{"compound": "Cd2ZnS2Se", "space_group": "Imm2", "method": "Stillinger-Weber (force field)", "volume per atom [Å³ per atom]": 24.1}
{"compound": "TiRu4In", "space_group": "F-43m", "method": "r2SCAN", "volume per atom [Å³ per atom]": 15.6}
{"compound": "Ga5IrNb", "space_group": "P4/mmm", "system": "P = 5 GPa", "method": "LDA", "volume per atom [Å³ per atom]": 15.4}
{"compound": "L12 Pt3Ti", "system": "+0.5% [001] uniaxial strain", "method": "optB88-vdW", "volume per atom [Å³ per atom]": 15.5, "measured": "unstrained Pt3Ti (Pm-3m): volume 14.80 Å³/atom (diffraction)"}
{"compound": "Cr2YSi2", "space_group": "I4/mmm", "system": "+2% (001) biaxial strain", "method": "AM05", "volume per atom [Å³ per atom]": 16.1}
{"compound": "NpBr3 (neptunium tribromide)", "space_group": "P6_3/m", "method": "r2SCAN", "volume per atom [Å³ per atom]": 30.4, "measured": "volume 29.73 Å³/atom (diffraction)"}
{"compound": "GeSeS", "space_group": "P2/m", "method": "r2SCAN", "volume per atom [Å³ per atom]": 23.6}
{"compound": "BI3 (boron triiodide)", "space_group": "P6_3/m", "system": "P = 8 GPa", "method": "rev-vdW-DF2", "volume per atom [Å³ per atom]": 26.9, "measured": "BI3 (P63/m) at ambient pressure: volume 38.96 Å³/atom (diffraction)"}
{"compound": "rutile TaO2", "space_group": "P42/mnm", "method": "r2SCAN", "volume per atom [Å³ per atom]": 11.7, "measured": "TaO2 (I41/a): volume 11.31 Å³/atom (diffraction)"}
{"compound": "rutile-type ruthenium dioxide", "system": "-3% (001) biaxial strain", "method": "PBEsol", "volume per atom [Å³ per atom]": 9.9, "measured": "unstrained RuO2 (P42/mnm): volume 10.45 Å³/atom (diffraction)"}
{"compound": "Pt3TeSSe4", "space_group": "P3m1", "method": "r2SCAN+D3(BJ)", "volume per atom [Å³ per atom]": 21.1}
{"compound": "CoPdAs", "space_group": "P4/nmm", "method": "r2SCAN", "volume per atom [Å³ per atom]": 13.7}
{"compound": "pyrochlore V2Lu2O7", "system": "FM ordering", "method": "r2SCAN", "volume per atom [Å³ per atom]": 11.1}
{"compound": "Au6TiHf3", "space_group": "Amm2", "method": "r2SCAN", "volume per atom [Å³ per atom]": 18.4}
{"compound": "Pt2NiCo2", "space_group": "R3m", "method": "r2SCAN", "volume per atom [Å³ per atom]": 13.1}
{"compound": "Ni3Ag2In", "space_group": "C2", "system": "at 20 GPa", "method": "CHGNet 0.3.0 (machine-learned potential)", "volume per atom [Å³ per atom]": 13.2}
{"compound": "HgSnSTe", "space_group": "P2/m", "method": "r2SCAN", "volume per atom [Å³ per atom]": 26.3}
{"compound": "SnY4Mg3", "space_group": "R-3m", "system": "-0.8% [11-20] uniaxial strain", "method": "PET-OMAD-S (machine-learned potential)", "volume per atom [Å³ per atom]": 25.9}
{"compound": "AlB3As4", "space_group": "R3m", "method": "PET-OMat-S (machine-learned potential)", "volume per atom [Å³ per atom]": 16.1}
{"compound": "InTi2Hf2", "space_group": "Pmmm", "system": "+1% (001) biaxial strain", "method": "r2SCAN", "volume per atom [Å³ per atom]": 20.3}
{"compound": "ZnHg2SeTe2", "space_group": "P3m1", "system": "P = 4 GPa", "method": "r2SCAN", "volume per atom [Å³ per atom]": 28.9}
{"compound": "ZnNiY2", "space_group": "P2_1/m", "method": "r2SCAN", "volume per atom [Å³ per atom]": 21.6}
{"compound": "CI4", "space_group": "I-42m", "system": "+1.6% uniaxial strain along [110]", "method": "LDA", "volume per atom [Å³ per atom]": 33.0}
{"compound": "Nb6InGa", "space_group": "Pm-3", "system": "+1.2% uniaxial strain along [111]", "method": "PET-OMAD-S (machine-learned potential)", "volume per atom [Å³ per atom]": 17.6}
{"compound": "ScH3 (scandium trihydride)", "space_group": "R-3c", "system": "P = 10 GPa", "method": "PBEsol", "volume per atom [Å³ per atom]": 8.0}
{"compound": "SmSF", "space_group": "P4/nmm", "system": "P = 12 GPa", "method": "MACE-MPA-0 (machine-learned potential)", "volume per atom [Å³ per atom]": 16.1, "measured": "SmSF (P4/nmm) at ambient pressure: volume 17.29 Å³/atom (diffraction)"}
{"compound": "1T'-TaTe2", "space_group": "C2/m", "system": "at 6 GPa", "method": "BEEF-vdW", "volume per atom [Å³ per atom]": 24.7, "measured": "TaTe2 (C2/m) at ambient pressure: volume 26.32 Å³/atom (diffraction)"}
{"compound": "SnSiO4", "space_group": "Cc", "method": "optB88-vdW", "volume per atom [Å³ per atom]": 16.1}
{"compound": "Sr2W3O8", "space_group": "C2/m", "method": "PBEsol", "volume per atom [Å³ per atom]": 13.2}
{"compound": "Ga4In3SbAs6", "space_group": "R3m", "method": "PBEsol", "volume per atom [Å³ per atom]": 25.9}
{"compound": "Co21Mn2B6", "space_group": "Fm-3m", "system": "-1.5% (001) biaxial strain", "method": "PET-OMat-S (machine-learned potential)", "volume per atom [Å³ per atom]": 9.5}
{"compound": "TaV2C2", "space_group": "C2/c", "method": "r2SCAN", "volume per atom [Å³ per atom]": 11.1}